DFT results

| Formula | Symmetry | Case | measured | Functional | Remark | top zone-centre optical mode [cm^-1] |
|---|---|---|---|---|---|---|
| tetragonal Al2AsSb | P-4m2 | (001) biaxial strain, ε = +2% | - | rSCAN | without LO-TO splitting | 353 |
| wurtzite ZnO | - | - | highest zone-centre phonon 551.7 cm⁻¹ (single crystal, 10 K, inelastic neutron scattering) | Tersoff (force field) | without LO-TO splitting | 662 |
| chalcopyrite CuGaSe2 | I-42d | - | highest zone-centre phonon 257 cm⁻¹ (polarised infrared reflectivity) | PET-OMAD-S (machine-learned potential) | without LO-TO splitting | 239 |
| trigonal AgAl | P-3m1 | - | - | GGA-PBEsol | without LO-TO splitting | 332 |